Simulation summary

According to DFT-r2SCAN, LaZrCo2Si2 (P-3m1, trigonal) (-2% biaxial strain in the (0001) plane) (remark: without LO-TO splitting) has a top optical phonon of 345 cm⁻¹.
According to DFT (LDA), Mg4P6Sb12S (I-43m, cubic) (remark: doubtful: it includes the strain energy of another functional's geometry) has an energy of formation of 0.21 eV per atom.
At the TM level, CdAs2 (I4122, tetragonal) (-2.25% uniaxial strain along [110]) shows a uniaxial stress, positive in tension of -1.450 GPa.
According to DFT-r2SCAN, Au2Pt (Immm) (remark: without LO-TO splitting) has a top optical phonon of 136 cm⁻¹.
At the DFT-PBEsol level, CaBeZn2O4 (I-42m, tetragonal) shows a lowest optical phonon at the zone centre (negative if imaginary) of 142.7 cm⁻¹.
According to revTPSS, Ti3In (Pm-3m, cubic) has a volume of 17.4 Å³ per atom.
At the SevenNet-0 (machine-learned potential) level, AlGa3TiO8 (Cm, monoclinic) shows a volume of 11.3 Å³ per atom.
At the DFT-HSE06 level, CaMgZn2Cd (I-4m2) shows an energy of formation of -0.19 eV per atom.
According to DFT-PBEsol, Cs2BrClF4 (P2/m) has a calculated band gap of 3.54 eV.
At the BEEF-vdW level, Ag2ZnSiS2TeSe (Cm) shows a volume of 25.0 Å³ per atom.
According to DFT (LDA), Y2SSe2 (Immm, orthorhombic) has an energy of formation of -2.02 eV per atom.
According to r²SCAN+rVV10, L21 NbCo2Al has a density of states within about 0.2 eV of the Fermi level of 0.210 states/eV per atom, a mean Fermi velocity of 4.544 10⁵ m/s, a spin polarisation near the Fermi level of 99.98 % and a largest spin moment on one atom of 1.182 μB. When NbCo2Al (Fm-3m) is measured, the ordered moment is 0.67 μB (for Co).